Calculated properties

- AlSbO₃ [R3̄, no. 148]: optB86b-vdW calculated offset of the lowest direct gap above the band gap Eg in a free-standing single layer 0.16 eV, IP of the freestanding monolayer 5.46 eV, vacuum level difference across the freestanding monolayer 0.00 eV, calculated Eg(monolayer) − Eg(bulk) 0.97 eV, isolated-layer net areal moment density m/A 0 μB per nm²
- PCl₅ [P4̄3m, no. 215], compare: elements: DFT-PBEsol V0 (PBEsol) 29.51 Å³ per atom, PBEsol formation energy -0.682 eV/atom [measured: PCl5 (tetragonal, P4/n): formation enthalpy = -463.2 kJ/mol (298 K)]
- CaHgIn [P6₃/mmc, no. 194]: DFT (r2SCAN) incompressibility 46 GPa
- Tl₃TaSe₆ [C2, no. 5]: DFT (r2SCAN) ΔEf -0.53 eV/atom
- NaCoPO₄ [P2₁, no. 4]: DFT-PBE net magnetization 0.00 μB/atom
- CaLa₂PtO₆ [P2₁/c, no. 14]: r2SCAN+rVV10 net magnetization 0.00 μB/atom
- BaCu₂SiSe₄ [Ama2, no. 40]: HSEsol net magnetization 0.00 μB/atom
- Sr₃Ge₄O₅Se₆ [Cm, no. 8]: DFT (r2SCAN) net magnetization 0.00 μB/atom
- V5C4 [I4/m]: DFT (r2SCAN) net magnetization 0.00 μB/atom
- Fr2GeH6 [Fm-3m]: DFT (r2SCAN) ion-clamped dielectric constant (r²SCAN) 3.18
- NbMn₆Ir₆ [Cmcm, no. 63]: DFT (r2SCAN) largest local moment 3.76 μB, volume magnetization μ0M 0.00 T, unsigned degree of spin polarisation at EF 14 %, energy gain of the FM state over the most stable alternative spin configuration -416 meV per magnetic atom
- Ca₂MnAs₂ [Ibam, no. 72]: DFT (r2SCAN) largest local moment 3.88 μB, volume magnetization μ0M 0.00 T, energy gain of the FM state over the most stable alternative spin configuration -278 meV per magnetic atom
- CsMnCl₃ [R3̄m, no. 166]: DFT-PBE volume per atom 28.9 Å³ per atom [measured: volume = 27.94 Å³/atom (diffraction)]
- ordered Si₃I₃.₅Br₃.₅ [P1, no. 1], anion: Br: r2SCAN+D4 ΔE_rxn for hydrolytic decomposition yielding HBr -1.25 eV per H₂O
- Li₃HoBr₆ [C2/m, no. 12]: r2SCAN+rVV10 incompressibility 21 GPa
- Li2CoMn3O8 [R-3m]: spin-polarised G0W0@HSE06 (with PBE+U's spin-orbit coupling added) conduction band edge spin splitting (HSE06+G0W0 with SOC) 0.24 eV, HSE06+G0W0 band gap with spin-orbit coupling 2.06 eV, E(lowest empty d) − E_CBM (G₀W₀/HSE06 + SOC) 0.00 eV
- PbTe₂F₁₀ [P4̄m2, no. 115]: DFT (r2SCAN) mass density 5.09 g/cm3, decomposition energy ΔEd (compound minus competing phases) 24 meV/atom, E_coh 3.55 eV/atom
- K₃O(N₃) [P4/mbm, no. 127], compare: mixture: DFT-PBE V_atom (PBE) 21.98 Å³ per atom, ΔEf (PBE) -0.498 eV/atom
- BiPt₃Se₅ [P31c, no. 159]: DFT (r2SCAN) mass density 9.92 g/cm3, decomposition energy ΔEd (compound minus competing phases) 34 meV/atom, E_coh 3.95 eV/atom, density of states at the Fermi level 0.23 per eV per atom
- BaAu₂Se₂ [Pnma, no. 62]: r2SCAN+rVV10 net magnetization 0.00 μB/atom
- CsMn₄AlAs₄ [I4̄m2, no. 119]: r2SCAN+rVV10 volume per atom 23.0 Å³ per atom
- CaHfO₂(OH)₂ [Fdd2, no. 43]: r2SCAN+rVV10 ΔEf -2.72 eV/atom
- ferroelectric LiTaO₃ [R3c, no. 161]: an optimally tuned hybrid with spin-orbit coupling calculated bandgap 5.94 eV [measured: band gap = 4.7 eV]
- tolbachite (CuCl2) [C2/m]: r2SCAN+rVV10 mass density 3.50 g/cm3, decomposition energy ΔEd (compound minus competing phases) -156 meV/atom [measured: density = 3.4 g/cm³ (tolbachite)]